Simulation summary

DFT-r2SCAN run on LiSn2As3 (Cmc21) finished: atomic volume = 27.2 Å³ per atom
r2SCAN+rVV10 run on In2AlSb3 (No. 36) finished: rigidity modulus = 25 GPa, elastic modulus = 64 GPa
DFT-r2SCAN run on Ni3Pd (No. 10) finished: E_form = 0.04 eV atom⁻¹
DFT-r2SCAN run on AcRhSi3 (No. 107), face: (1 0 0), rich: Si finished: γ_(100) (most stable termination, Si-rich limit) = 1.09 J m⁻²
DFT-r2SCAN run on Ce7In3O2 (No. 139) (remark: the magnetic order is undecided) finished: largest atom-resolved magnetic moment = 1.06 Bohr magnetons, saturation magnetisation μ_0M_s = 0.00 T, Fermi-level spin polarization magnitude = 0.00 %, ferromagnetic stabilization energy relative to the lowest competing magnetic order = -9 meV per magnetic atom
r2SCAN+rVV10 run on Ca2MgSnTe4 (No. 166) finished: calculated band gap E_g = 1.63 eV
DFT-HSE06 run on Na15CuSi16O16N16 (No. 1) finished: calculated band gap E_g = 4.95 eV
RPBE run on Fe3Rh (No. 129), (0 0 1) facet, slab: large finished: DFT-RPBE adsorption energy E_ads of N = 0.04 eV, DFT-RPBE adsorption energy E_ads of O = 0.98 eV, difference in energy of adsorption (N minus O) at the GGA-RPBE level = -0.94 eV
DFT-r2SCAN run on ScAg3Hg2 (No. 12), (1 1 -2) facet finished: surface energy σ = 0.78 J m⁻²
PBE0 run on Ca15Eu(O2)16 (No. 139) finished: atomic volume = 12.3 Å³ per atom
r2SCAN+rVV10 run on La5Ni2PtGa2Si3BrF (No. 164) finished: E_form = -1.31 eV atom⁻¹
r2SCAN+rVV10 run on Ga38As33 (No. 157), no spin finished: atomic volume = 22.7 Å³ per atom
the study of a defect (r2SCAN, against HSE06's band edges) run on chalcopyrite CuBS2, Ni dopant on a Cu site finished: defect formation energy at mid-gap under the most favorable growth conditions = 0.38 eV
DFT-r2SCAN run on Ni2SeS (No. 160) finished: largest atom-resolved magnetic moment = 0.57 Bohr magnetons, saturation magnetisation μ_0M_s = 0.01 T, Fermi-level spin polarization magnitude = 11 %, ferromagnetic stabilization energy relative to the lowest competing magnetic order = -7 meV per magnetic atom
r2SCAN+rVV10 run on Th3Sb2F6 (No. 189) finished: ρ = 8.11 g/cm^3, formation energy with respect to competing phases = 103 meV per atom, cohesive energy E_c = 6.01 eV atom⁻¹
DFT-r2SCAN run on Rb3Er2SbS6 (C2/m) finished: ρ = 4.63 g/cm^3, formation energy with respect to competing phases = 28 meV per atom
DFT-r2SCAN run on Zn2BeWN4 (No. 82) finished: ρ = 7.20 g/cm^3, formation energy with respect to competing phases = 14 meV per atom, cohesive energy E_c = 4.82 eV atom⁻¹
r2SCAN, against HSE06's band edges run on cubic scandium(III) oxide (No. 206), F interstitial finished: E_C − E_D = 4.39 eV, acceptor charge transition level referenced to the VBM = 1.31 eV
DFT-r2SCAN run on CaGeB2O6 (C2/c) finished: atomic volume = 8.7 Å³ per atom
DFT-HSE06 run on defect pyrochlore CsTaTeO6 (No. 74) finished: calculated min. direct gap = 4.63 eV, ρ = 6.52 g/cm^3, formation energy with respect to competing phases = -89 meV per atom
r2SCAN+rVV10 run on Ba4TiBi4 (P-421c), (110) surface finished: valence band maximum below the vacuum level = 3.06 eV
DFT-r2SCAN run on Li3Ti8N12 (Cmmm), (203) surface finished: surface energy σ = 1.16 J m⁻²
DD-r2SCANH with spin-orbit coupling run on NaCuI2 (P3m1) finished: minimum direct energy gap less the fundamental gap with the dielectric-dependent hybrid DD-r²SCANH = 0.00 eV
DFT-r2SCAN run on B2O3 (R-3c) finished: atomic volume = 10.2 Å³ per atom; vs lab value: B2O3 (P3121): volume 9.05 Å³/atom (diffraction)